Calculated properties

UCo2Ge2 [I4/mmm], +2.4% biaxial strain in the (001) plane; PBEsol+SOC (remark: doubtful); calculated band gap 0.0 eV; vs experiment: unstrained UCo2Ge2 (LT, ThCr2Si2 type, I4/mmm): band gap = 0 eV (a metal, no gap)
C6H2Br2N2O [No. 19]; HSE06+D3(BJ); calculated band gap 2.8 eV
Ag2CaGe2 [No. 139], under biaxial strain of +4.5% in the (001) plane; LDA; calculated band gap 0.0 eV
SnHfO4 [No. 65]; DD-PBE0; calculated band gap 4.6 eV
Ir6CrSc [No. 123]; r2SCAN; calculated band gap 0.0 eV
Al2SeSCl2 [Pm], +2.4% uniaxial strain along [010]; r²SCAN+D4; calculated band gap 3.9 eV
HgYCsSe3 [No. 63], uniaxial strain ∥ [010]: +1.5%; M08-HX; calculated band gap 4.5 eV; vs experiment: unstrained HgYCsSe3 (orthorhombic, Cmcm): band gap = 2.54 eV (single crystal, (001) face, measured on (001) crystal face)
Ga2BPAs2 [No. 44], under biaxial strain of +2% in the (001) plane; vdW-DF-cx; calculated band gap 0.3 eV
In2Pd3 [No. 164]; PBEsol; calculated band gap 0.0 eV
GaIn2Se2S [No. 156], at a pressure of 1.5 GPa; r²SCAN50; calculated band gap 3.5 eV
KNaSe [No. 67]; HSE06; calculated band gap 2.0 eV
Ca5Pt4 [C2/m], +1.5% biaxial strain in the (001) plane; LDA; calculated band gap 0.0 eV
TiSn2S6 [No. 162]; HSE06; calculated band gap 1.0 eV
TiSe2 [No. 186], under biaxial strain of -1% in the (0001) plane; r²SCAN+D3(BJ); calculated band gap 0.0 eV; vs experiment: unstrained TiSe2 (1T, normal state (1x1x1), P-3m1): band gap = 0.08 eV (300 K, ARPES)
Bi2BaO4 [No. 166]; HSE06+D3; calculated band gap 3.3 eV
V6GeSi [Pm-3], at 6 GPa; r2SCAN; calculated band gap 0.0 eV
TaSn2Sc3Ca3O14 [No. 150], at a pressure of 3 GPa; PBEsol; calculated band gap 3.0 eV
zircon-type VLaO4, under biaxial strain of +2.25% in the (001) plane; DD-RSH-CAM; calculated band gap 6.3 eV; vs experiment: unstrained VLaO4 (monoclinic monazite, P21/c): band gap = 3.5 eV (powder)
SnAlNi [No. 107]; r2SCAN; calculated band gap 0.0 eV
Cd4Hg2S3Se3 [No. 156], at a pressure of 1 GPa; HSE06; calculated band gap 1.0 eV
NbP [No. 62]; HSE06; calculated band gap 0.0 eV; vs experiment: NbP (non-centrosymmetric tetragonal, I41md): band gap = 0 eV (metallic, no gap)
Cr4W4Ta [No. 139]; r²SCAN-L; calculated band gap 0.0 eV
NbSn2Se3Te3 [No. 156]; HSE06; calculated band gap 0.0 eV
GaPt5As [No. 123]; AM05+SOC; calculated band gap 0.0 eV
h-BN; GW (G₀W₀@PBE); calculated band gap 5.1 eV; vs experiment: band gap = 5.8 eV (hexagonal (h-BN), reflection)
Hf2S [P63/mmc], -2.4% uniaxial strain along [1-100]; r²SCAN+rVV10; calculated band gap 0.0 eV
C12H14MnN4O14 [No. 2]; HSE06; calculated band gap 0.8 eV
Cs2NaNF6 [Fm-3m], at 9 GPa; HSE06; calculated band gap 4.3 eV
Ag2SrTe2 [No. 15]; HSE06; calculated band gap 1.8 eV
Cu2Ni2Co [No. 164]; r2SCAN; calculated band gap 0.0 eV
ZnCd2SSe2 [No. 36], uniaxial strain ∥ [100]: +2.4%; r2SCAN; calculated band gap 1.5 eV
V3HfO6 [No. 148], under biaxial strain of -1.6% in the (0001) plane; HSE06; calculated band gap 2.4 eV